Calculated properties

- VMoPd10 (C2/m): DFT (r2SCAN) volume 15 Å³/atom
- molybdenum titanium niobium nitride MoTi₂NbN₄ (R3m): DFT-PBEsol volume 10 Å³/atom
- rocksalt zinc oxide (Fm3̄m): hybrid DFT (HSE06) volume 10 Å³/atom [lab value: ZnO (P63mc): volume 11.90 Å³/atom (298 K, diffraction)]
- rubidium chromium selenide RbCrSe₂ (R3̄m), FM configuration: DFT (r2SCAN) volume 25 Å³/atom
- Zn₃SSeTe (Imm2), -3% [010] uniaxial strain: DFT-PBEsol volume 23 Å³/atom
- InSiO₃ (P3̄1m): hybrid DFT (HSE06) volume 14 Å³/atom
- TaNb2VO10 (Cm), at 8 GPa: MS2 volume 12 Å³/atom
- K₃SbO₄ (P4̄3n): DFT-PBEsol volume 20 Å³/atom